PBEsol predicts that MnPd₃Ni₄ in #139 has a second-order elastic constant C44 of 121.9 GPa, a Poisson's ratio (Hill) of 0.307, a longitudinal wave velocity of the polycrystalline aggregate of 5.545 km/s, an aggregate shear-wave velocity VS of 2.927 km/s and a Debye temperature from elastic constants of 421.6 K.
PBEsol predicts that fcc Cu has a second-order elastic constant C44 of 91.79 GPa, a Poisson's ratio (Hill) of 0.342, a longitudinal wave velocity of the polycrystalline aggregate of 5.142 km/s, an aggregate shear-wave velocity VS of 2.519 km/s and a Debye temperature from elastic constants of 373.9 K. As measured, it has a C44 of 75 GPa (cubic, single crystal, 298 K), a Poisson's ratio of 0.343 (A1 (fcc)), a longitudinal speed of sound of 4.86 km/s (298 K, isotropic average from elastic moduli), a transverse speed of sound of 2320 m/s (A1 (fcc)) and a Debye temperature of 343 K (fcc).
PET-OMat-S (machine-learned potential) gives MnAg₉Au₂ in #123 a second-order elastic constant C44 of 39.60 GPa, a Poisson's ratio (Hill) of 0.374, a longitudinal wave velocity of the polycrystalline aggregate of 3.383 km/s, an aggregate shear-wave velocity VS of 1.519 km/s and a Debye temperature from elastic constants of 196.0 K.
PBEsol predicts that Mg₂Fe₃In in #166 has a second-order elastic constant C44 of 54.94 GPa, a Poisson's ratio (Hill) of 0.284, a longitudinal wave velocity of the polycrystalline aggregate of 5.224 km/s, an aggregate shear-wave velocity VS of 2.867 km/s and a Debye temperature from elastic constants of 381.2 K.
MACE-MPA-0 (machine-learned potential) gives Mn₂RhAuSb₂ in #115 a second-order elastic constant C44 of 29.56 GPa, a Poisson's ratio (Hill) of 0.380, a longitudinal wave velocity of the polycrystalline aggregate of 3.813 km/s, an aggregate shear-wave velocity VS of 1.675 km/s and a Debye temperature from elastic constants of 205.3 K.
PET-OMat-S (machine-learned potential) predicts that SrCrFeP₂ in #119 has a second-order elastic constant C44 of 41.40 GPa, a Poisson's ratio (Hill) of 0.266, a longitudinal wave velocity of the polycrystalline aggregate of 5.051 km/s, an aggregate shear-wave velocity VS of 2.852 km/s and a Debye temperature from elastic constants of 363.8 K.
PET-OMat-S (machine-learned potential) predicts that Sc₂Rh₄ZnGe in #166 has a second-order elastic constant C44 of 65.17 GPa, a Poisson's ratio (Hill) of 0.309, a longitudinal wave velocity of the polycrystalline aggregate of 5.359 km/s, an aggregate shear-wave velocity VS of 2.817 km/s and a Debye temperature from elastic constants of 379.1 K.
PET-OMat-S (machine-learned potential) predicts that TaWNb₂Si₄Sb₄ in #107 has a second-order elastic constant C44 of 97.69 GPa, a Poisson's ratio (Hill) of 0.236, a longitudinal wave velocity of the polycrystalline aggregate of 5.289 km/s, an aggregate shear-wave velocity VS of 3.107 km/s and a Debye temperature from elastic constants of 389.1 K.
EAM (force field) gives TaPt7 in I4/mmm a second-order elastic constant C44 of 67.57 GPa, a Poisson's ratio (Hill) of 0.414, a longitudinal wave velocity of the polycrystalline aggregate of 3.764 km/s, an aggregate shear-wave velocity VS of 1.439 km/s and a Debye temperature from elastic constants of 195.2 K.
PBEsol gives SC16 AlAs a second-order elastic constant C44 of 44.05 GPa, a Poisson's ratio (Hill) of 0.253, an empirical-model Hv of 6.394 GPa, a longitudinal wave velocity of the polycrystalline aggregate of 5.634 km/s, an aggregate shear-wave velocity VS of 3.238 km/s and a Debye temperature from elastic constants of 388.4 K. When AlAs (F-43m) is measured, the Poisson's ratio is 0.27 and the longitudinal speed of sound is 5.7 km/s (approximate, derived from GaAs/AlAs superlattice line frequencies with elastic model, along growth axis, Raman folded acoustic phonons). When AlAs (cubic, F-43m) is measured, the Debye temperature is 417 K (300 K). When AlAs (sphalerite, F-43m) is measured, the microindentation hardness is 5 GPa (50 g load).
SevenNet-l3i5 (machine-learned potential) gives CrMnCo₄Al₂ in #123 a second-order elastic constant C44 of 110.2 GPa, a Poisson's ratio (Hill) of 0.395, a longitudinal wave velocity of the polycrystalline aggregate of 6.273 km/s, an aggregate shear-wave velocity VS of 2.612 km/s and a Debye temperature from elastic constants of 388.8 K.
SevenNet-l3i5 (machine-learned potential) gives LiCuPb₂Cl₆ in #146 a second-order elastic constant C44 of 7.28 GPa, a Poisson's ratio (Hill) of 0.343, a longitudinal wave velocity of the polycrystalline aggregate of 2.550 km/s, an aggregate shear-wave velocity VS of 1.247 km/s and a Debye temperature from elastic constants of 137.5 K.
MACE-MPA-0 (machine-learned potential) predicts that Ba₂NiLi₃Si₂ in #156 has a second-order elastic constant C44 of 8.34 GPa and a Poisson's ratio (Hill) of 0.305.
MACE-MPA-0 (machine-learned potential) predicts that Ti₂Rh₂GaAl in #187 has a second-order elastic constant C44 of 16.05 GPa, a Poisson's ratio (Hill) of 0.387, a longitudinal wave velocity of the polycrystalline aggregate of 5.394 km/s, an aggregate shear-wave velocity VS of 2.317 km/s and a Debye temperature from elastic constants of 316.7 K.
PET-OMAD-S (machine-learned potential) predicts that Nb₅Cu₃ in #123 has a second-order elastic constant C44 of 72.67 GPa, a Poisson's ratio (Hill) of 0.406, a longitudinal wave velocity of the polycrystalline aggregate of 4.849 km/s, an aggregate shear-wave velocity VS of 1.933 km/s and a Debye temperature from elastic constants of 262.6 K.
MACE-MPA-0 (machine-learned potential) gives Mn2CrGeS6 in R3 a second-order elastic constant C44 of 35.98 GPa, a Poisson's ratio (Hill) of 0.268, a longitudinal wave velocity of the polycrystalline aggregate of 5.171 km/s, an aggregate shear-wave velocity VS of 2.913 km/s and a Debye temperature from elastic constants of 368.2 K.
SevenNet-0+D3(BJ) (machine-learned potential) predicts that NaLaZr₂O₆ in #146 has a second-order elastic constant C44 of 57.64 GPa, a Poisson's ratio (Hill) of 0.301, a longitudinal wave velocity of the polycrystalline aggregate of 6.309 km/s, an aggregate shear-wave velocity VS of 3.368 km/s and a Debye temperature from elastic constants of 467.5 K.
PET-MAD-S 1.6 (machine-learned potential) predicts that Hf₃CdC₂ in #194 has a second-order elastic constant C44 of 49.47 GPa, a Poisson's ratio (Hill) of 0.270, a longitudinal wave velocity of the polycrystalline aggregate of 4.539 km/s, an aggregate shear-wave velocity VS of 2.549 km/s and a Debye temperature from elastic constants of 336.8 K.
PET-OMat-S (machine-learned potential) gives K₂SrMnV₂O₈ in #164 a second-order elastic constant C44 of 21.53 GPa, a Poisson's ratio (Hill) of 0.306, a longitudinal wave velocity of the polycrystalline aggregate of 5.263 km/s, an aggregate shear-wave velocity VS of 2.783 km/s and a Debye temperature from elastic constants of 375.3 K.
PET-OMat-S (machine-learned potential) gives MnRu₂In₃ in #123 a second-order elastic constant C44 of 66.01 GPa, a Poisson's ratio (Hill) of 0.304, a longitudinal wave velocity of the polycrystalline aggregate of 4.353 km/s, an aggregate shear-wave velocity VS of 2.308 km/s and a Debye temperature from elastic constants of 297.4 K.
PBEsol gives CdInSbSe in R3m a second-order elastic constant C44 of 15.67 GPa, a Poisson's ratio (Hill) of 0.325, a longitudinal wave velocity of the polycrystalline aggregate of 3.516 km/s, an aggregate shear-wave velocity VS of 1.789 km/s and a Debye temperature from elastic constants of 188.9 K.
r2SCAN predicts that rock-salt ZrN in #225 has a second-order elastic constant C44 of 128.0 GPa, a Poisson's ratio (Hill) of 0.249, a longitudinal wave velocity of the polycrystalline aggregate of 8.108 km/s, an aggregate shear-wave velocity VS of 4.690 km/s and a Debye temperature from elastic constants of 675.9 K. Experiment gives it a C44 of 138 GPa (295 K, neutron scattering), a Poisson's ratio of 0.25 and a Debye temperature of 515 K (B1, calorimetric, computed per mole of metal atoms, not per mole of all atoms, low-temperature specific heat).
PET-MAD-S 1.6 (machine-learned potential) predicts that Cs2SnCl5Br in I4mm has a second-order elastic constant C44 of 8.29 GPa, a Poisson's ratio (Hill) of 0.273, a longitudinal wave velocity of the polycrystalline aggregate of 2.338 km/s, an aggregate shear-wave velocity VS of 1.307 km/s and a Debye temperature from elastic constants of 135.4 K.
PET-OMat-S (machine-learned potential) predicts that Y₅Cu₄Al in #123 (with the lattice vectors of Sc₅Cu₄Al) has a second-order elastic constant C44 of 70.04 GPa, a Poisson's ratio (Hill) of 0.354, a longitudinal wave velocity of the polycrystalline aggregate of 5.490 km/s, an aggregate shear-wave velocity VS of 2.608 km/s and a Debye temperature from elastic constants of 335.6 K.